DFT results

| crystal | symmetry | system | functional | remark | result | measured |
|---|---|---|---|---|---|---|
| Hf2ZrTi3N6 (hafnium zirconium titanium nitride) | C2/m, no. 12 | - | DFT-r2SCAN | - | V/N 10.7 Å³/atom | - |
| Ba2MgAu intermetallic | P3m1, no. 156 | - | DFT-r2SCAN | - | room-temperature resistivity 87.1 μΩ·cm | - |
| Zr2PtSe3STe2 | Cm | - | PET-OMat-S+D3(BJ) (machine-learned potential) | - | V/N 23.9 Å³/atom | - |
| Sc3Ru2Zn intermetallic | P4/mmm, no. 123 | - | DFT-r2SCAN | - | phonon-limited basal-plane resistivity at room temperature 11.29 μΩ·cm; e-ph resistivity at room temperature (I ∥ c) 12.26 μΩ·cm; EPC constant λ 0.352; average distance an electron travels between collisions at room temperature 9.286 nm | - |
| NaLiSe (sodium lithium selenide) | P42/mmc, no. 131 | - | DFT-PBEsol | - | V/N 22.3 Å³/atom | - |
| ordered Hg0.25Mg0.75Te | Amm2, no. 38 | ε_[001] = -1%, uniaxial | DFT-PBEsol | doubtful | average electronic part of the relative permittivity 7.353; polarization-averaged long-wavelength refractive index 2.712 | - |
| Zn6TiO8 (zinc titanium oxide) | Fm-3m, no. 225 | - | DFT-HSE06 | - | calculated minimum direct band gap 3.131 eV | - |
| Ga2Al2N3As | Pmm2, no. 25 | - | DFT-r2SCAN | - | V/N 13.3 Å³/atom | - |
| Zn2SnGePAs3 | P1, no. 1 | - | DFT-PBEsol | - | bulk modulus B_0 68 GPa | - |
| Na6OS2 | P-3m1, no. 164 | - | r2SCAN+D4 | - | V/N 18.2 Å³/atom | - |
| Sr2LiO2Br | R-3m | - | r2SCAN+D4 | - | total (electronic + ionic) dielectric constant 7.0 | - |
| AgCu2 intermetallic | I4/mmm, no. 139 | - | optB88-vdW | - | average DOS within approximately ±0.2 eV of the Fermi level 0.303 states/eV per atom | - |
| LiTiRuSb (lithium titanium ruthenium antimonide) | F-43m, no. 216 | - | M08-SO | - | calculated E_g 3.94 eV | - |
| CaNiAu intermetallic | Imma, no. 74 | - | DFT-HSE06 | - | calculated E_g 0.00 eV | - |
| Ag7Sn intermetallic | Fm-3m, no. 225 | - | DFT-r2SCAN | - | softest optical mode frequency at q = 0 (negative if unstable) 63.60 cm-1 | - |
| Ti3NbMoAl | I4/mmm | - | DFT-PBEsol | - | bulk modulus B_0 142 GPa | - |
| Pb3Ge2S3Se2 | R3m | - | DFT (LDA) | - | formation enthalpy -0.46 eV per atom | - |
| KMgZnBO3Br2 | R3, no. 146 | - | DFT-HSE06 | - | calculated minimum direct band gap 5.560 eV | - |
| CuSi2 (copper silicide) | P4/mmm, no. 123 | - | DFT-PBEsol | without LO-TO splitting | maximum zone-center phonon frequency (no LO-TO splitting) 275 cm-1 | - |
| Sn7Ge3PbSi | P3m1, no. 156 | - | DFT-PBEsol | without LO-TO splitting | maximum zone-center phonon frequency (no LO-TO splitting) 302 cm-1 | - |
| Zr2TaSi6 (zirconium tantalum silicide) | C222, no. 21 | - | DFT-PBEsol | - | room-temperature resistivity 15.3 μΩ·cm | - |
| SnS (tin sulfide) | Cmc21, no. 36 | - | PBEsol on HSE06 bands + SOC | - | isotropic average of the electron mobility at room temperature 140.4 cm² V⁻¹ s⁻¹; μ_p at room temperature (isotropic average) 144.4 cm² V⁻¹ s⁻¹ | SnS (Pnma): hole mobility 90 cm²/(V s) (single crystal, 1e+18 carriers per cm³, 300 K, p-type); SnS (orthorhombic, Pnma): electron mobility 13 cm²/(V s) |
| ZrVSb (zirconium vanadium antimonide) | I4/mmm, no. 139 | - | DFT-PBEsol | - | softest optical mode frequency at q = 0 (negative if unstable) 94.09 cm-1 | - |
| Ga4N3P | Cm, no. 8 | - | DFT-PBEsol | - | formation enthalpy -0.33 eV per atom | - |
| LaScO3 (lanthanum scandium oxide) | P-6m2, no. 187 | - | SOGGA | - | calculated minimum direct band gap 1.902 eV | LaScO3 (Pnma): band gap 6.0 eV (onset of optical conductivity) |
| CdCN2 | I-4m2, no. 119 | - | DFT-HSE06 | - | formation enthalpy 0.09 eV per atom | - |
| BeCd3Te4 (beryllium cadmium telluride) | Cm, no. 8 | - | DFT-PBEsol | doubtful | average electronic part of the relative permittivity 8.618; polarization-averaged long-wavelength refractive index 2.936 | - |
| Ba2SeH2 | I4/mmm, no. 139 | - | PET-OMAD-S (machine-learned potential) | - | V/N 23.3 Å³/atom | - |
| LiTaO2 | P63/mmc | - | DFT (LDA) | - | directional harmonic mean hole mass ⟨1/m_h*⟩⁻¹ 0.626 m₀ | - |
| GaSc2Al2N5 (gallium scandium aluminum nitride) | C2, no. 5 | - | optPBE-vdW | doubtful | directional harmonic mean hole mass ⟨1/m_h*⟩⁻¹ 3.144 m₀ | - |
| ScPdAg intermetallic | Fmm2, no. 42 | - | SevenNet-l3i5 (machine-learned potential) | - | maximum phonon frequency at Γ (simulation cell) 218.1 cm-1 | - |
| MnIn | P6/mmm | -1% uniaxial strain along [11-20] | DFT (LDA) | - | magnetic moment 1.51 Bohr magnetons per atom | - |